First-principles data

DFT (LDA) run on ZrNiCuZn (F-43m) finished: cell volume per atom = 13.5 Å³/atom
hybrid DFT (HSE06) run on SrHg2 (Cmmm) (remark: doubtful: the cell's symmetry or starting geometry may have kept it from a lower structure) finished: cell volume per atom = 29.4 Å³/atom; vs measured: SrHg2 (P6/mmm): volume 27.13 Å³/atom (diffraction)
r²SCAN+D3(BJ) run on BiSeCl (P63mc) finished: cell volume per atom = 29.8 Å³/atom
PET-MAD-S 1.6 (machine-learned potential) run on Al3N2As (I-4m2) finished: cell volume per atom = 13.7 Å³/atom
DFT (PBEsol) run on CaAg4P2 (Cmmm), -1.6% biaxial strain in the (001) plane finished: cell volume per atom = 17.4 Å³/atom
hybrid DFT (HSE06) run on FeRuB2 (Imm2) finished: cell volume per atom = 9.2 Å³/atom
hybrid DFT (HSE06) run on AgZn2InSe4 (I-42m), -3% biaxial strain in the (001) plane finished: cell volume per atom = 25.0 Å³/atom
r²SCAN+rVV10 run on Lu3AuO6 (P-1) finished: cell volume per atom = 12.7 Å³/atom
DFT (r2SCAN) run on K2ScO6Cl (Fm-3m) finished: cell volume per atom = 11.1 Å³/atom
vdW-DF-cx run on LaYCN2O2 (P3m1), at 20 GPa finished: cell volume per atom = 13.3 Å³/atom
SevenNet-0 (machine-learned potential) run on WNiPd3 (Cm) finished: cell volume per atom = 14.4 Å³/atom
DFT (LDA) run on K2TlGaSe6 (Cm) finished: cell volume per atom = 26.7 Å³/atom
DFT (PBEsol) run on MgTi5 (P-6m2), at 15 GPa finished: cell volume per atom = 15.4 Å³/atom
HSE06+D3 run on SnCl3 (C2/m) finished: cell volume per atom = 37.8 Å³/atom
PET-MAD-S 1.6+D3(BJ) (machine-learned potential) run on Cd3Zn3SeTe5 (P3m1), +1% uniaxial strain along [0001] finished: cell volume per atom = 30.3 Å³/atom
DFT (r2SCAN) run on WAl5 (R32), +1.2% uniaxial strain along [1-100] finished: cell volume per atom = 15.2 Å³/atom
hybrid DFT (HSE06) run on NbSe (P-6m2) finished: cell volume per atom = 17.4 Å³/atom
DFT (r2SCAN) run on In3Al2N2As3 (R3m) finished: cell volume per atom = 20.6 Å³/atom
hybrid DFT (HSE06) run on MoInO4 (I41md) finished: cell volume per atom = 12.2 Å³/atom
GFN1-xTB (tight binding) run on TaNbPt2S6Se2 (Cm), -1.5% biaxial strain in the (001) plane finished: cell volume per atom = 16.6 Å³/atom
DFT (r2SCAN) run on Cu2Ga2SeTe3 (C2), -2.4% biaxial strain in the (001) plane finished: cell volume per atom = 25.2 Å³/atom
PET-OMat-S (machine-learned potential) run on In2AlNAs2 (I-4m2), -0.5% biaxial strain in the (001) plane finished: cell volume per atom = 22.4 Å³/atom
HSE03 run on VAu4 (I4/mmm), -1.5% biaxial strain in the (001) plane finished: cell volume per atom = 16.5 Å³/atom
BEEF-vdW run on Sc2HfN3 (Immm) finished: cell volume per atom = 11.6 Å³/atom